Calculated properties

We ran r²SCAN on ordered Ba0.8Sr0.2O (I4/m) (+3.38% shear deformation between [110] and [001]) (remark: without LO-TO splitting) and found that its highest optical phonon frequency at Γ is 309 cm⁻¹.
We ran HSE on Be2ZnSSe2 (Cmc2_1) and found that its calculated band gap Eg is 4.19 eV.
We ran r²SCAN+SOC on ordered In0.2Ga0.2Al0.6As (Imm2) and found that its formation energy from the elements is -0.54 eV/atom.
When ordered Na0.5Li0.5TaS2 (P-3m1) is calculated with PET-MAD-S 1.6 (machine-learned potential) (remark: without LO-TO splitting), the highest optical phonon frequency at Γ is 373 cm⁻¹.
When Cd4Hg2S3TeSe2 (Cm) is calculated with evGW0@r²SCAN, the calculated lowest direct bandgap is 0.790 eV.
When ReWSe3Te (P3m1) is calculated with HSE06+D3(BJ), the calculated band gap Eg is 0.00 eV.
We ran r²SCAN+D3(BJ) on Ca4AsSeSCl (I-4m2) and found that its average electronic part of the relative permittivity is 5.326 and its polarization-averaged long-wavelength refractive index is 2.308.
We ran GGA-PBEsol on Ag2HgSnTe4 (I-42m) and found that its bulk elastic modulus is 45 GPa.
We ran PET-OMat-S (machine-learned potential) on Na2CaCl4 (Cmmm) (remark: without LO-TO splitting) and found that its highest optical phonon frequency at Γ is 255 cm⁻¹.
We ran optB88-vdW on CaLuSeS (R3m) (remark: without LO-TO splitting) and found that its highest optical phonon frequency at Γ is 278 cm⁻¹.
When ordered Mg0.75Zn0.25Se (P-43m) is calculated with rMGGAC, the harmonic average of the effective mass of holes over crystal directions is 0.567 m_0.
We ran PET-MAD-S 1.6+D3(BJ) (machine-learned potential) on In7As3Sb4 (R3m) and found that its elastic modulus C44 is 19.83 GPa, its Poisson's ratio (Hill) is 0.304, its Vickers hardness HV from an empirical formula is 3.364 GPa, its longitudinal acoustic velocity (polycrystalline average) is 3.725 km/s, its polycrystalline shear wave velocity is 1.977 km/s and its ΘD (elastic) is 208.2 K.
We ran HSE on orthorhombic germanium(II) sulfide (Pnma) (+0.8% uniaxial strain parallel to [001]) and found that its calculated lowest direct bandgap is 1.799 eV. As measured, unstrained GeS (Pnma) has a smallest direct gap of 1.6 eV (single crystal, room-temperature absorption).
When Al4N3P (Pm) (+3% biaxial strain in the (001) plane, other dimensions held) is calculated with HISS, the calculated lowest direct bandgap is 2.058 eV, the strain energy is 26.04 meV per atom and the mean biaxial stress (tension positive) is 10.69 GPa.
When LuWO4 (P2/c) (at 15 gigapascals) is calculated with BEEF-vdW, the density of states N(E) averaged over approximately EF ± 0.4 eV is 0.489 states/eV per atom.
We ran LDA on HfZrIn (P4/nmm) and found that its density of states N(E) averaged over approximately EF ± 0.2 eV is 0.932 states/eV per atom.
When AsInO3 (Pna2_1) is calculated with GGA-PBEsol, the cell volume per atom is 12.8 Å³ per atom.
When Sr5Mg (P-62m) (same cell size and shape as Ca5Mg) is calculated with GGA-PBEsol, the directionally averaged bare plasma frequency is 1.568 eV, the intraband plasma frequency ωp (E ∥ ab) is 1.641 eV, the bare c-axis plasma frequency ωp,c is 1.411 eV, the bulk resistivity × MFP, directional mean is 50.58 10⁻¹⁶ Ω m², the ρ0λ within the basal plane is 53.16 10⁻¹⁶ Ω m² and the c-axis resistivity–mean free path product is 46.11 10⁻¹⁶ Ω m².
We ran LDA on ZnHfO3 (R3c) (+1.5% uniaxial strain parallel to [1-100]) and found that its average electronic part of the relative permittivity is 4.740 and its polarization-averaged long-wavelength refractive index is 2.177.
We ran GGA-PBEsol on Nb2Al3 (Fdd2) and found that its electron-phonon coupling constant λ is 0.583 and its conduction-electron mean free path at 300 K is 2.754 nm.
We ran SevenNet-0 (machine-learned potential) on NbMoSi4 (P4/mmm) and found that its bulk elastic modulus is 185 GPa.
When VPbO2 (R-3m) (+2% uniaxial strain parallel to [11-20]) is calculated with PBEsol+SOC, the net magnetic moment μ is 0.44 μB per atom.
When strontium monoaluminate (SrAl2O4) (P2_1/m) is calculated with HSE, the VRH shear modulus G is 87.78 GPa, the E_VRH is 221.8 GPa, the Γ-point frequency of the computational cell's topmost phonon branch is 710.3 cm⁻¹, the Poisson's ratio (Hill) is 0.263, the longitudinal acoustic velocity (polycrystalline average) is 7.871 km/s and the polycrystalline shear wave velocity is 4.461 km/s.
When ferroelectric lithium metatantalate (R3c) (at 5 gigapascals) is calculated with r²SCANh, the calculated band gap Eg is 5.30 eV. In experiments on LiTaO3 (R3c) at ambient pressure, the band gap is 4.53 eV (powder, diffuse reflectance).
We ran HSE on GdIr2Ga2 (I4/mmm) (+1% uniaxial strain parallel to [001]) and found that its cell volume per atom is 18.0 Å³ per atom.
When AlSnSeS (Ima2) is calculated with HSE, the density of states N(E) averaged over approximately EF ± 0.4 eV is 0.254 states/eV per atom, the Γ-point frequency of the computational cell's topmost phonon branch is 469.4 cm⁻¹ and the ΔE_mix vs. I4/mcm AlSnS2 and I4/mcm AlSnSe2 is -1.399 meV per atom.
We ran vdW-DF2 on TiW6 (R-3m) and found that its cell volume per atom is 17.0 Å³ per atom.
When Ti3S3Se2Te (R3) (at 1.5 gigapascals) is calculated with r²SCAN+D3(BJ) (remark: without LO-TO splitting), the highest optical phonon frequency at Γ is 369 cm⁻¹.
When ordered Ba3In0.5Ga0.5O5 (I-42m) (+3% equibiaxial strain in (001)) is calculated with HSE, the calculated band gap Eg is 0.00 eV.
We ran mBEEF on Fe2CoNi5 (P2/m) (remark: doubtful: it includes the strain energy of another functional's geometry) and found that its formation energy from the elements is -0.12 eV/atom.
We ran rev-vdW-DF2 on HfAu2 (I4/mmm) and found that its density of states N(E) averaged over approximately EF ± 0.2 eV is 0.500 states/eV per atom and its Fermi velocity averaged over the Fermi surface is 3.192 10⁵ m/s.
We ran MS-PBEl on PtCuS2 (Pmna) and found that its cell volume per atom is 18.4 Å³ per atom.